When NbBTe (space group R-3m, No. 166) is calculated with HSE06+D3(BJ), the calculated VBM–CBM gap is 0.00 eV.
When GaAl₃N₄ (space group P-4m2, No. 115) is calculated with ωB97X, the calculated VBM–CBM gap is 9.65 eV. As measured, Al0.75Ga0.25N (alloy, wurtzite, P63mc) has a band gap of 5.25 eV (film, 300 K, deep-UV photoluminescence).
When Mg₃Zn₂Se₅ (space group R-3m, No. 166) is calculated with DFT (r2SCAN), the calculated VBM–CBM gap is 1.08 eV.
We ran DFT-PBEsol on orthorhombic CdP₂ (+1.2% biaxial strain in the (001) plane) and found that its calculated VBM–CBM gap is 1.35 eV. Experiment gives unstrained CdP2 (phase not stated) a band gap of 2.02 eV.
When TiMnNiAl (space group F-43m) is calculated with OFR2, the calculated VBM–CBM gap is 0.00 eV.
When Mg₂ZnSe₂Te (space group I-4m2, No. 119) is calculated with HSEsol, the calculated VBM–CBM gap is 2.37 eV.
When CaNbOsGa (space group F-43m, No. 216) is calculated with CAM-B3LYP, the calculated VBM–CBM gap is 3.69 eV.
We ran M06-2X on AlB2N3 (space group P3m1) and found that its calculated VBM–CBM gap is 7.27 eV.